compound, space group, case, expt., theory, result
Ga5AlAsSb5, Pm, -, -, hybrid DFT (HSE06), theoretical width of the largest electronic gap close to EF 0.521 eV; theoretical E_gap (HOMO-LUMO) 0.521 eV
BiSbSe2Te, R3m, "2D form, 2 ML", "bulk BiSbSe2Te (alloy, R-3m): band gap 0.26 eV (5 K, onset of infrared transmittance)", r2SCAN+D3(BJ), theoretical band gap 0.92 eV
Bi3AsSe2, C2/c, "(010) surface, 20.7 Å thick film", -, hybrid DFT (HSE06), "near-Fermi-level density of states (DOS, window half-width ≈ 0.2 eV) 0.430 states/eV per atom"
ordered Mg0.75Hg0.25S, Cmmm, "neutral S vacancy (V_S) (next to 1 Hg and 5 Mg), 32-atom supercell, referenced to the pure elements", -, PET-OMat-S+D3(BJ) (machine-learned potential), defect formation energy 1.80 eV